Task: estimate the HISS result for Zn6TiO8 (No. 225) (under uniaxial strain of +0.75% in the [111] direction).
Answer: calculated band-gap energy 4.32 eV

Task: estimate the rMGGAC result for AlTeS (No. 63) (external pressure of 4.5 GPa).
Answer: calculated band-gap energy 0.00 eV

Task: estimate the DD-r²SCANH result for pyrochlore-type Sc2Si2O7 (external pressure of 2 GPa).
Answer: calculated band-gap energy 6.79 eV

Task: estimate the RS-DDH result for MgCd2S3 (No. 164) ((0001)-plane biaxial strain: +4.5%, cell clamped out of plane).
Answer: calculated band-gap energy 1.83 eV

Task: estimate the M08-HX result for P2S (No. 11).
Answer: calculated band-gap energy 2.47 eV

Q: What does GW (G0W0@r²SCAN) give for hexagonal diamond Si (P63/mmc) (+1.5% biaxial strain in the (10-10) plane)?
A: The calculated band-gap energy is 0.87 eV.
Experiment gives unstrained Si (4-layer polytype, P63/mmc) a band gap of 1.2 eV (optical transmission).

Task: estimate the hybrid DFT (HSE06) result for ordered GeS1.5Te0.5 (No. 156).
Answer: calculated band-gap energy 0.00 eV

Task: estimate the OFR2 result for HfAgInSn (No. 47).
Answer: calculated band-gap energy 0.00 eV